DFT results

PET-MAD-S 1.6 (machine-learned potential) predicts that Hf₂AgCu in P4mm, No. 99 has an elastic constant C44 of 76.27 GPa, a Poisson's ratio (Hill average) of 0.313, a longitudinal speed of sound in a polycrystal of 3.968 km/s, a transverse speed of sound in a polycrystal of 2.070 km/s and an elastic Debye temperature of 262.9 K.
r²SCAN gives BaY in P-3m1, No. 164 (remark: doubtful) a resistivity from phonons at 300 K (in the basal plane) of 114.2 μΩ cm, a resistivity from phonons at 300 K (along c) of 169.6 μΩ cm, an electron-phonon coupling constant λ of 0.473 and an electrons' mean free path at 300 K of 2.465 nm.
LDA predicts that CoRhAs₂ in Pmn2₁, No. 31 has a formation energy of -0.42 eV per atom.
GGA-PBEsol predicts that ScY₂N₃ in Immm, No. 71 has a lowest optical phonon at the zone centre (negative if imaginary) of 41.47 cm⁻¹.
HSE gives SnGeSi₆ in P3m1, No. 156 a theoretical band gap of 0.40 eV.
MACE-MPA-0 (machine-learned potential) predicts that PbNbO₃ in Pm-3m, No. 221 (remark: without LO-TO splitting) has a highest zone-center phonon frequency of 409 cm⁻¹.
r²SCAN predicts that MgYZn₄ in Immm, No. 71 has a lowest optical phonon at the zone centre (negative if imaginary) of -71.47 cm⁻¹.
DSH predicts that MgAl₂O₄ spinel (-1% (110) biaxial strain) has a theoretical band gap of 9.12 eV.
r²SCAN gives MnTe in Cmc21 (-2.4% biaxial strain in the (100) plane) a volume of 30.8 Å³ per atom. Experimentally, unstrained MnTe (P63/mmc) has a volume of 25.70 Å³/atom (300 K, diffraction).
GGA-PBEsol predicts that tetragonal Nb₄N₃ (remark: without LO-TO splitting) has a highest zone-center phonon frequency of 619 cm⁻¹.
r²SCAN+SOC predicts that Cu2InGaSe4 in I-42m (remark: doubtful: the gap is so narrow that the bands may be crossed or inverted) has a theoretical band gap of 0.08 eV.
GGA-PBEsol gives TiNi4Ga in F-43m a volume of 11.8 Å³ per atom.
GGA-PBEsol predicts that AlSb₃S₂Se₄ in Cm, No. 8 has a theoretical band gap of 1.04 eV.
B3PW91 gives HfSn3S6Se2 in C2/m a theoretical band gap of 1.57 eV.
GGA-PBEsol predicts that CaCu₂Te₂ in P-3m1, No. 164 (remark: doubtful: the cell is unstable against strain in DFT) has an elastic constant C11 of 91.58 GPa, an elastic constant C12 of 47.55 GPa, an elastic constant C13 of 40.50 GPa, an elastic constant C33 of 90.25 GPa and an elastic constant C44 of -55.41 GPa.
LDA gives Pb2Ge3C in Cm (at 6 GPa) a lowest optical phonon at the zone centre (negative if imaginary) of 38.27 cm⁻¹.